Compound, Space group, Method, Volume per atom [Å3/atom], expt.
delafossite CuInO2, R-3m, PBEsol, 14, volume = 13.60 Å³/atom (diffraction)